crystal	space group	case	theory	remark	volume per atom [Å^3/atom]	experimental value
zirconium nitride iodide	P4/nmm	-	rev-vdW-DF2	-	22.0	-
C12H9NOS2	P2_1/c	-	r2SCAN+D3(BJ)	doubtful: the cell isn't fully relaxed	10.7	volume = 11.04 Å³/atom (100 K, diffraction)
cobalt monoboride	I4_1/amd	(001) biaxial strain, ε = -0.5%	MACE-MPA-0 (machine-learned potential)	-	7.8	unstrained CoB (Pnma): volume = 7.86 Å³/atom (diffraction)
TiRuPtCu	Pmmm	6 GPa	r2SCAN+SOC	-	13.4	-
Ni5GaP	P4/mmm	-	r2SCAN	-	11.3	-
PtCoGa	C2/m	-	MACE-MPA-0 (machine-learned potential)	-	13.7	-
Y2RuCo3	R-3m	-	PET-OMat-S (machine-learned potential)	-	15.9	-
Ta2Nb7	C2/m	-	r2SCAN+rVV10	-	17.9	-